{"compound": "CoPt", "space_group": "P-3m1", "method": "r²SCAN", "volume [Å³ per atom]": 13, "expt.": "CoPt (P4/mmm): volume 13.34 Å³/atom (diffraction)"}
{"compound": "CoTa", "space_group": "R-3m, #166", "method": "r²SCAN", "density [g/cm³]": 13.34, "mean distance to the nearest neighbour [Å]": 2.655, "lattice constant a [Å]": 2.888, "lattice constant c [Å]": 12.40, "shortest distance from Co to another atom [Å]": 2.655}